Calculated properties

tungsten molybdenum sulfide (WMoS4) (Pmm2, No. 25) / HSE06 / calculated energy gap 1.79 eV [measured: WMoS4 (alloy, P63/mmc): band gap 1.4 eV (photoluminescence at ambient conditions)]
FeTeSe (Pmn21, No. 31) / r2SCAN / bulk modulus B0 53 GPa